Simulation summary

EAM (force field) predicts that CuPtCo3 [R3m, #160] (P = 2.5 GPa) has a V/N of 11.9 A^3/atom. r²SCAN gives MgCaF4 [Cmcm, #63] a V/N of 12.9 A^3/atom. PBEsol predicts that Ni7Ta [P-6m2, #187] has a V/N of 11.2 A^3/atom. HSE06 gives wurtzite-stannite CdCu2GeS4 [Pmn21, #31] (+1.6% uniaxial strain parallel to [001]) a V/N of 20.3 A^3/atom. As measured, unstrained CdCu2GeS4 (Pmn21) has a volume of 19.85 Å³/atom (diffraction). MACE-MPA-0 (machine-learned potential) predicts that ZrCo3Ge2Si2 [Pm] has a V/N of 13.9 A^3/atom. r²SCAN predicts that TiMoTaO6 [P-31c] has a V/N of 11.3 A^3/atom. HSE06 gives Al4Cu2Rh [Cmmm, #65] a V/N of 14.4 A^3/atom. r2SCAN+rVV10+SOC predicts that Zn5Mg3S6Te2 [P3m1, #156] has a V/N of 22.7 A^3/atom. r2SCAN+D3(BJ) predicts that C2H6N4Se2 [P21/c] (+1.5% biaxial strain in the (001) plane) has a V/N of 11.5 A^3/atom. PET-OMat-S (machine-learned potential) predicts that RhPdNi2Sn2 [P4mm] has a V/N of 15.9 A^3/atom. PBEsol predicts that BiAgSr [P-6m2, #187] has a V/N of 30.0 A^3/atom. Measurements on BiAgSr (P63/mmc) find a volume of 29.10 Å³/atom (diffraction). PET-OMAD-S (machine-learned potential) predicts that Hf2Nb2B3 [C2/m] (+2% biaxial strain in the (001) plane) has a V/N of 15.0 A^3/atom. PBEsol gives TlSe-type InGaTe2 [I4/mcm] a V/N of 28.3 A^3/atom. r²SCAN predicts that Bi3Ag4Zn4Sb [I4mm, #107] (remark: doubtful: it relaxed to a cell whose proportions differ from the given one's by over 8%) has a V/N of 21.4 A^3/atom. HSE06+D3(BJ) predicts that C20H28I2O4 [P21/c, #14] has a V/N of 10.1 A^3/atom. r²SCAN gives alpha-CdUO4 (+3% biaxial strain parallel to (0001)) a V/N of 12.8 A^3/atom. In experiments on unstrained CdUO4 (Cmmm), the volume is 14.09 Å³/atom (diffraction). GAM predicts that FeCrH [Pmma, #51] has a V/N of 7.8 A^3/atom. MACE-MPA-0 (machine-learned potential) gives InTi5 [Cmmm, #65] a V/N of 17.9 A^3/atom. MACE-MPA-0 (machine-learned potential) gives GaInCu4Zr10 [Cmmm, #65] (P = 10 GPa) a V/N of 17.9 A^3/atom. CHGNet 0.3.0 (machine-learned potential) predicts that Ruddlesden-Popper Zr3Ba4S10 [I4/mmm, #139] (-1.5% uniaxial strain parallel to [110]) has a V/N of 26.8 A^3/atom. PBEsol predicts that Nb2WCo4Ag [Pmmm] has a V/N of 13.2 A^3/atom. r²SCAN predicts that Mg4SSe2Te [R3m, #160] has a V/N of 27.0 A^3/atom. LDA gives TiNi2In [P4/mmm] a V/N of 13.7 A^3/atom. rVV10 predicts that C10Br22 [P-1] (-1.6% biaxial strain in the (100) plane) has a V/N of 24.1 A^3/atom. r2SCAN+D3(BJ)-ATM predicts that TaTe2 [R3m] (at 6 GPa) has a V/N of 24.4 A^3/atom. As measured, TaTe2 (C2/m) at ambient pressure has a volume of 26.32 Å³/atom (diffraction). PET-OMAD-S+D3(BJ) (machine-learned potential) predicts that Bi2Te3 [P-3m1] (+1% biaxial strain in the (0001) plane) has a V/N of 32.4 A^3/atom. As measured, unstrained Bi2Te3 (R-3m) has a volume of 33.87 Å³/atom (diffraction). PBEsol predicts that Ga2Ir2Fe2TiZr [P-4m2, #115] (100% unlike-species pairs, P-4m2 ordering) has a V/N of 13.8 A^3/atom. PBEsol predicts that Mn2Fe3Zn3 [Pmmm] has a V/N of 12.0 A^3/atom. HSE06 gives Pb2STe [R-3m] (R3m order with 50% unlike pairs) a V/N of 30.3 A^3/atom. PBEsol gives SnInZnN3 [Cc, #9] a V/N of 14.1 A^3/atom. HSE06 predicts that Al5GaP5As [P3m1, #156] (-3.6% biaxial strain parallel to (0001)) has a V/N of 19.7 A^3/atom. CHGNet 0.3.0 (machine-learned potential) predicts that Mn4Ti6ZrHf [I4/mmm, #139] (P = 20 GPa) has a V/N of 13.9 A^3/atom.